Task: estimate the PET-OMat-S (machine-learned potential) result for Ca₂YS₃ in P3̄m1 (remark: without LO-TO splitting).
Answer: top optical phonon 295 cm⁻¹

Task: estimate the DFT (r2SCAN) result for magnesite (MgCO3) in R-3c (at 15 GPa) (remark: without LO-TO splitting).
Answer: top optical phonon 1523 cm⁻¹
In experiments on MgCO3 (R-3c) at ambient pressure, the highest zone-centre phonon is 1446 cm⁻¹ (single crystal, Raman).